Computed values

| formula | space group | case | functional | remark | result | experiment |
|---|---|---|---|---|---|---|
| cotunnite HfO2 | Pnma | +3% biaxial strain in the (001) plane | WC | - | calculated minimum vertical band gap 3.464 eV | unstrained HfO2 (phase not stated): smallest direct gap 5.9 eV |
| tetragonal Na2La2SbCl5 | I4/mmm | - | HSE06+D3(BJ) | - | calculated minimum vertical band gap 0.474 eV | - |
| rhombohedral CaS2C2O6F6 | R-3 | - | LC-ωPBE | - | calculated minimum vertical band gap 14.44 eV | - |
| trigonal In3Al2BP6 | P3m1 | pressure: 3 GPa | r²SCAN+D3(BJ) | doubtful: the gap is so narrow that the bands may be crossed or inverted | calculated minimum vertical band gap 0.118 eV | - |
| rhombohedral NaMg2Zn2Bi3 | R-3m | - | TASK | - | calculated minimum vertical band gap 0.415 eV | - |
| Tl2Se5 | C2/m | - | GGA-PBEsol | doubtful: the gap is so narrow that the bands may be crossed or inverted | calculated minimum vertical band gap 0.121 eV | - |
| C10H6N2O2 | P-1 | - | HSE06+D3(BJ) | - | calculated minimum vertical band gap 2.737 eV | - |
| CdTe | P42/mnm | - | r²SCAN | - | calculated minimum vertical band gap 1.281 eV | CdTe (F-43m): band gap 1.44 eV |
| Zn3SSeTe | Imm2 | -1.5% uniaxial strain along [010] | r²SCAN | - | calculated minimum vertical band gap 1.530 eV | - |
| alpha-MoO3 | Pnma | - | AK13 | - | calculated minimum vertical band gap 2.980 eV | MoO3 (orthorhombic alpha-MoO3, Pnma): smallest direct gap 3.2 eV (nanostructure, diffuse reflectance spectroscopy) |
| tetragonal Mg2HgS2Te | I-4m2 | - | r²SCAN | - | calculated minimum vertical band gap 1.497 eV | - |
| LiHSe | P-1 | on the lattice of InHSe | HSEsol | - | calculated minimum vertical band gap 2.483 eV | - |
| monoclinic ordered KInS1.5Te0.5 | C2 | - | HSE | - | calculated minimum vertical band gap 2.796 eV; directionally averaged hole effective mass (harmonic mean) 0.838 m_0 | - |
| tetragonal PtF4 | I4_1md | - | GGA-PBEsol | - | calculated minimum vertical band gap 1.361 eV | - |
| rhombohedral ordered Sr2NBr0.5I0.5 | R-3m | - | HSE | - | calculated minimum vertical band gap 2.931 eV | - |
| trigonal HfS2 | P-3m1 | lattice fixed to that of PtS2 | r²SCAN+D3(BJ) | - | calculated minimum vertical band gap 1.375 eV | - |
| wurtzite ZnSe | P63mc | +3% uniaxial strain along [11-20], other dimensions held | HSE | - | calculated minimum vertical band gap 2.213 eV; directionally averaged hole effective mass (harmonic mean) 0.376 m_0; strain energy Es 6.344 meV atom⁻¹; applied uniaxial stress (σ > 0 for tension) 2.856 GPa | unstrained ZnSe (F-43m): hole mass 0.6 m_e (density-of-states); unstrained ZnSe (wurtzite, P63mc): band gap 2.8 eV (300 K, direct) |
| tetragonal Cd2AuGaSe4 | I-42m | - | HSE | - | calculated minimum vertical band gap 0.791 eV | - |
| orthorhombic Cs2PdF3Br | Amm2 | (001) in-plane biaxial strain of -1.5% | HSE12s | - | calculated minimum vertical band gap 3.758 eV | - |
| monoclinic W3Se3S2Te | Cm | - | HSE06+D3 | - | calculated minimum vertical band gap 1.845 eV; median optical transition energy 5.124 eV | - |
| orthorhombic GaAlO3 | Cmc2_1 | - | HSE06+D3(BJ) | - | calculated minimum vertical band gap 4.959 eV; median optical transition energy 13.15 eV | GaAlO3 (alloy, R-3c): band gap 6.45 eV (film, XPS energy-loss onset) |
| LiNbO3-type ZnSnO3 | - | +3.6% [1-100] uniaxial strain | HSE | - | calculated minimum vertical band gap 2.976 eV; strain energy Es 10.38 meV atom⁻¹; applied uniaxial stress (σ > 0 for tension) 8.252 GPa | unstrained ZnSnO3 (R3c): band gap 3.4 eV |
| monoclinic Sb2AsS2 | C2/m | (100) plane strained biaxially by +4.5%, remaining dimensions unchanged | MN12-SX | - | calculated minimum vertical band gap 1.020 eV | - |
| Mg3BN3 | P4/mmm | -1% biaxial strain in the (001) plane | TASK | - | calculated minimum vertical band gap 1.813 eV | - |